Mg3ZnSe4 [R-3m] was studied in WC, where its hole effective mass (harmonic mean over directions) equals 0.581 m₀.
PtS [P42/mmc] (-4.5% biaxial strain in the (100) plane) was studied in GGA-PBEsol, where its cell volume per atom equals 17.4 Å^3/atom. When unstrained PtS (P42/mmc) is measured, the volume is 18.36 Å³/atom (diffraction).
Within GGA-PBEsol, TiMoGe2Si2 [Amm2] (-1% uniaxial strain along [001]) is found to have a cell volume per atom of 14.3 Å^3/atom.
ordered Zr1.5Hf0.5N [Amm2, #38] was studied in HSE, where its density of states within about 0.2 eV of the Fermi energy equals 0.355 states/eV per atom.
Within r²SCAN, SnTiO3 [P21/m, #11] is found to have a cell volume per atom of 14.5 Å^3/atom.
InBiCl6 [P312, #149] was studied in SevenNet-0+D3(BJ) (machine-learned potential) (remark: without LO-TO splitting), where its highest optical phonon frequency at Γ equals 250 1/cm.
Ti2AlC [R-3m, #166] (-1.5% biaxial strain parallel to (11-20)) was studied in PBEsol+DMFT, where its largest screened d-shell local moment in the paramagnetic phase equals 0.033 μB, its instantaneous d-shell moment (maximum over sites) equals 1.551 μB and its quasiparticle mass renormalization equals 1.096.
Within PET-OMAD-S+D3(BJ) (machine-learned potential), HfPtS4 [P-3m1] is found to have a lattice thermal conductivity (κxx + κyy + κzz)/3 at 300 K of 32.09 W m⁻¹ K⁻¹, a κ_lat ⊥ c at 300 K of 46.65 W m⁻¹ K⁻¹, a c-axis lattice thermal conductivity at 300 K of 2.985 W m⁻¹ K⁻¹ and an isotropic average of the lattice thermal conductivity tensor at 300 K in the absence of isotopic disorder of 33.00 W m⁻¹ K⁻¹.
BeIn2SnAs2P2 [C2, #5] (at 3 GPa) was studied in HSE, where its longest As–X distance (X = first-shell neighbor) equals 2.264 Å and its relative volume change equals -3.955 %.
Within r²SCAN, WPd3 [Fmmm] is found to have an a-axis length of 5.442 Å, a b of 5.440 Å, a cell parameter along the c axis of 7.981 Å, a crystal density of 14.14 g cm⁻³, an average distance from each atom to its closest neighbor of 2.720 Å and an average bond length from W to its 12 closest atoms of 2.755 Å.
Within GGA-PBEsol, BeZn3Se4 [I-42m, #121] is found to have a lowest optical-branch frequency at the BZ center (negative for an imaginary mode) of 73.39 1/cm, a lattice thermal conductivity (κxx + κyy + κzz)/3 at 300 K of 14.61 W m⁻¹ K⁻¹, a κ_lat ⊥ c at 300 K of 14.99 W m⁻¹ K⁻¹, a c-axis lattice thermal conductivity at 300 K of 13.83 W m⁻¹ K⁻¹ and an isotropic average of the lattice thermal conductivity tensor at 300 K in the absence of isotopic disorder of 15.55 W m⁻¹ K⁻¹.
Within HSE, KGeNO [Pmmn] is found to have a computed direct band gap of 2.790 eV.
Within optB88-vdW, Nb2O2IBr3 [P1] (+3% uniaxial strain along [010]) is found to have a cell volume per atom of 24.4 Å^3/atom.
Within LDA, V5Ge [Cmmm, #65] is found to have a density of states within about 0.2 eV of the Fermi energy of 0.897 states/eV per atom.
NaCrTiS4 [Cm, #8] (at 10 GPa) was studied in HSE, where its a-axis length equals 12.28 Å, its b equals 3.387 Å, its cell parameter along the c axis equals 5.742 Å, its crystal density equals 3.512 g cm⁻³, its average distance from each atom to its closest neighbor equals 2.370 Å and its minimum first-shell coordination distance d_min of Cr equals 2.336 Å.
Within rVV10, HfTaAsP [P-6m2, #187] is found to have a density of states within about 0.2 eV of the Fermi energy of 0.426 states/eV per atom.
ScYAlN3 [P-3m1, #164] was studied in GGA-PBEsol, where its second-order elastic constant C33 equals 428.9 GPa, its second-order elastic constant C44 equals 125.1 GPa, its Voigt-Reuss-Hill Poisson ratio ν_VRH equals 0.248, its longitudinal wave speed cL in a polycrystal equals 8.565 km/s, its vt (polycrystal) equals 4.959 km/s and its Debye temperature (elastic) equals 731.6 K.
ordered Zn0.75Hg0.25Te [R3m, #160] was studied in GGA-PBEsol, where its E_f equals -0.32 eV atom⁻¹.
K2LiSb [R3m, #160] was studied in PET-MAD-S 1.6 (machine-learned potential), where its bulk modulus K equals 14 GPa.
Hf4Nb4InGa [Cmmm, #65] was studied in PET-OMat-S (machine-learned potential), where its Hill shear modulus equals 45.26 GPa, its Hill Young's modulus EH equals 120.8 GPa, its Voigt-Reuss-Hill Poisson ratio ν_VRH equals 0.335, its longitudinal wave speed cL in a polycrystal equals 4.145 km/s, its vt (polycrystal) equals 2.065 km/s and its Debye temperature (elastic) equals 254.7 K.
Within GGA-PBEsol, TaRh2 [Cmcm, #63] (-3.6% biaxial strain parallel to (010)) is found to have a density of states within about 0.2 eV of the Fermi energy of 0.692 states/eV per atom, a strain energy of 50.55 meV atom⁻¹ and an avg. in-plane stress (+ = tension) of -15.45 GPa.
Sc2TeSe [P-6m2] (+1.5% uniaxial strain along [0001]) was studied in SG4, where its cell volume per atom equals 22.1 Å^3/atom.
Within GGA-PBEsol, Ti2InC MAX phase (remark: without LO-TO splitting) is found to have a highest optical phonon frequency at Γ of 650 1/cm.
LiTiIrSn [F-43m, #216] (constrained to the LiHfIrSn lattice) was studied in PBEsol+DMFT, where its computed bandgap energy equals 0.89 eV.
Within r²SCAN, SrCaNCl [P-3m1] is found to have a cell volume per atom of 21.0 Å^3/atom.
Within MACE-MPA-0 (machine-learned potential), CoNi3S4 [P-43m] is found to have an E_f of -0.34 eV atom⁻¹.
LaCuO2 [P63/mmc] (-0.5% biaxial strain in the (0001) plane) was studied in PET-MAD-S 1.6 (machine-learned potential), where its cell volume per atom equals 17.8 Å^3/atom. Experiment gives unstrained LaCuO2 (R-3m) a volume of 18.10 Å³/atom (diffraction).
La2Cr2O3Te2 [I4/mmm, #139] was studied in HSE (remark: not the ground state; doubtful), where its computed bandgap energy equals 0.86 eV.
Ta4Pd [I4/mmm, #139] was studied in PET-MAD-S 1.6 (machine-learned potential), where its second-order elastic constant C44 equals 78.53 GPa, its Voigt-Reuss-Hill Poisson ratio ν_VRH equals 0.367, its longitudinal wave speed cL in a polycrystal equals 3.882 km/s, its vt (polycrystal) equals 1.779 km/s and its Debye temperature (elastic) equals 230.6 K.
Within vdW-DF3-opt2, InGaAlN3 [Cmc21] is found to have a computed bandgap energy of 1.35 eV.
Within BLYP, Li2GeSe3 [Imm2, #44] is found to have a bulk modulus K of 26 GPa.
Within r²SCAN, Lu3AlO [Pm-3m, #221] is found to have a density of states within about 0.4 eV of the Fermi energy of 0.611 states/eV per atom and a maximum phonon frequency at Γ (simulation cell) of 428.5 1/cm.